Computed values

Crystal  Symmetry  Case  Theory  Remark  Result  experiment
CaCdZn2S4  Amm2  -  PBEsol  without LO-TO splitting  top optical phonon 322 cm⁻¹  -
ordered Ge0.5Si2.5N4  #216  at 6 GPa  HSE06  -  calculated smallest direct gap 4.996 eV  -
Tl7InS4  P3m1  -  PET-MAD-S 1.6 (machine-learned potential)  -  energy of formation -0.46 eV per atom  -
EuAuGe  #187  -  PET-OMat-S (machine-learned potential)  doubtful: it relaxed to a cell whose proportions differ from the given one's by over 8%  lowest optical phonon at the zone centre (negative if imaginary) 67.14 cm⁻¹  -
Ca2In3GaTe8  #6  +3.6% biaxial strain in the (010) plane  HSEsol  -  calculated band gap 1.42 eV  -
IrCuZnSn  #119  -  optPBE-vdW  -  density of states within about 0.2 eV of the Fermi level 0.420 states/eV per atom; mean Fermi velocity 4.639 10⁵ m/s  -
Sn2Zn2S2TeSe  #6  -  LDA  without LO-TO splitting  top optical phonon 268 cm⁻¹  -
Hf4CoAl  #97  -  r²SCAN  -  volume 18.8 Å³ per atom  -
CaHgIn2F10  #2  -  LDA  doubtful: it includes the strain energy of another functional's geometry  energy of formation -2.63 eV per atom  -
Al3P2Sb  #119  on the lattice of Al3P2As  PBEsol  without LO-TO splitting  top optical phonon 456 cm⁻¹  -
GaAl2BAs4  #160  -  GFN1-xTB (tight binding)  -  shear modulus (Hill average) 29.12 GPa; Young's modulus (Hill average) 77.87 GPa; elastic constant C11 115.4 GPa; elastic constant C12 65.23 GPa; elastic constant C13 50.14 GPa; elastic constant C33 156.5 GPa  -
LiGaSTe  #9  -  BLYP  doubtful  hole mass (harmonic mean over directions) 0.519 m_e  -
Al2Ir  #47  -  LDA  -  density of states within about 0.2 eV of the Fermi level 0.310 states/eV per atom  -
BaAuAl6  P4/mmm  -  PBEsol  -  lowest optical phonon at the zone centre (negative if imaginary) 70.00 cm⁻¹; resistivity from phonons at 300 K (in the basal plane) 13.15 μΩ cm; resistivity from phonons at 300 K (along c) 27.75 μΩ cm; electron-phonon coupling constant λ 0.272; electrons' mean free path at 300 K 14.29 nm  -
GaAl2N3  #44  +0.75% uniaxial strain along [001]  HSE06  -  calculated band gap 4.50 eV  GaAl2N3 (alloy, P63mc): band gap = 4.87 eV (film, optical transmittance and reflectance)
FeNi7  #225  -  HSE06  -  lowest optical phonon at the zone centre (negative if imaginary) 148.7 cm⁻¹  -
V3CrSe8  #164  -  rVV10  doubtful  bulk modulus 36 GPa  -
BiGaO3  #8  -  HSE06  -  calculated smallest direct gap 4.112 eV  -
ordered TiSi0.5Ge1.5  #38  -  PET-MAD-S 1.6 (machine-learned potential)  -  energy of formation -0.22 eV per atom  -
K2NiF4-type Ca2SiO4  #139  +2% biaxial strain in the (100) plane  HSE06  -  calculated smallest direct gap 6.874 eV; energy relative to the unstrained cell 8.316 meV/atom; mean in-plane stress, positive in tension 6.080 GPa  -
ScRhAg2  #139  -  PBEsol  -  energy of formation -0.41 eV per atom  -
CaAg3Si2  #65  -  PBEsol  -  energy of formation -0.16 eV per atom  -
TaW2B6  #166  -1.5% uniaxial strain along [11-20]  r2SCAN+SOC  -  density of states within about 0.2 eV of the Fermi level 0.290 states/eV per atom; energy relative to the unstrained cell 3.150 meV/atom; uniaxial stress, positive in tension -7.684 GPa  -
RbZnAs  #129  on the lattice of KZnAs  HSE06  -  mean distance to the nearest neighbour 2.848 Å; mean distance from the Rb site to its 9 nearest neighbours 3.463 Å  -